## rhombohedral AlScLu2O6 in R-3, ordered R-3 structure with 73% unlike-atom pairs
GGA-PBE results
theoretical VBM–CBM gap: 4.30 eV

## trigonal Zn2SSe in P3m1
PBE+D3(BJ) results
V/N: 21.5 Å³/atom

## Na2LiOs2O6 in R-3
AM05 results
V/N: 10.9 Å³/atom

## orthorhombic Ni7Co2Fe3 in Amm2
MEAM (force field) results
Hill shear modulus: 90.72 GPa
Young's modulus E in the Hill approximation: 235.3 GPa

## cubic strontium hydride in Fm-3m
HSEsol results
theoretical direct gap Eg,dir: 3.812 eV

## monoclinic GeSi4C5 in Cm, under 8 GPa
PET-OMat-S (machine-learned potential) results
V/N: 10.4 Å³/atom

## rhombohedral Fe2BiScO6 in R3
GGA-PBE results
largest local spin magnetic moment μ_spin: 3.877 μB

## BN in F-43m
GFN1-xTB (tight binding) results
theoretical direct gap Eg,dir: 9.876 eV
measured: BN (hexagonal (layered), P63/mmc): smallest direct gap = 6.42 eV (film, 300 K, photocurrent excitation spectroscopy)

## BaSrHfSnO6 in P42/mmc
GGA-PBEsol results
V/N: 13.9 Å³/atom

## orthorhombic CrTiN2 in Pmm2
GGA-PBEsol results
V/N: 8.6 Å³/atom

## orthorhombic Co12NbTi3 in Cmmm, under 5 GPa
GGA-PBEsol results
DOS near EF (about ±0.4 eV): 1.226 states/eV per atom

## trigonal Cu3Co5Fe2 in P3m1
SevenNet-0 (machine-learned potential) results
remark: without LO-TO splitting
highest optical phonon frequency at Γ: 324 cm^-1

## Cs3Rb2Br2I3 in I4/mmm, +0.8% uniaxial strain along [001]
PET-OMAD-S (machine-learned potential) results
strain energy per atom: 0.246 meV/atom
longitudinal stress in uniaxial tension (+) or compression (−): 0.190 GPa

## 2H-tungsten diselenide in P63/mmc, under biaxial strain of -1.5% in the (0001) plane
PBE+D3(BJ) results
remark: without LO-TO splitting
highest optical phonon frequency at Γ: 309 cm^-1
measured: unstrained WSe2 (P63/mmc): highest zone-centre phonon = 310 cm⁻¹ (resonant Raman scattering)

## CaMnN2 in P63/mmc, spins ferromagnetic
DFT-LDA results
total magnetic moment per atom: 0.71 μB/atom

## cubic IrLiCs2C6N6 in Fm-3m
GGA-PBEsol results
frequency of the lowest Γ-point optical mode (negative values denote imaginary frequencies): -57.01 cm^-1
mean high-frequency relative permittivity: 2.735
n∞ (orientational average): 1.654
optical anisotropy Δn (ne − no): 0.000

## monoclinic Li5SbO5 in C2/m
GW (G0W0 from PBE) results
theoretical VBM–CBM gap: 5.39 eV

## NaV2O4 in Pmmn
PBE+U results
largest local spin magnetic moment μ_spin: 1.840 μB

## tetragonal FeNd10MgSb4 in I422
GGA-PBE results
E_f: -0.54 eV per atom

## hexagonal Ni3Sb in P63/mmc
DFT-LDA results
frequency of the lowest Γ-point optical mode (negative values denote imaginary frequencies): 103.9 cm^-1

## WVO4 in Cmmm
MACE-MPA-0 (machine-learned potential) results
remark: doubtful: it relaxed to a cell whose proportions differ from the given one's by over 8%; without LO-TO splitting
highest optical phonon frequency at Γ: 786 cm^-1

## monoclinic Zr2HfN3 in C2/m, ordered C2/m structure with 50% unlike-atom pairs
GGA-PBE results
remark: doubtful: it includes the strain energy of another functional's geometry
E_f: -1.86 eV per atom

## monoclinic Ir2Ag3LiO6 in C2/m
r2SCAN meta-GGA results
total magnetic moment per atom: 0.17 μB/atom

## tetragonal cesium sodium lanthanum chloride in P4/mmm, under 4 GPa
GGA-PBEsol results
remark: doubtful
orientationally averaged effective hole mass (harmonic average): 3.626 m0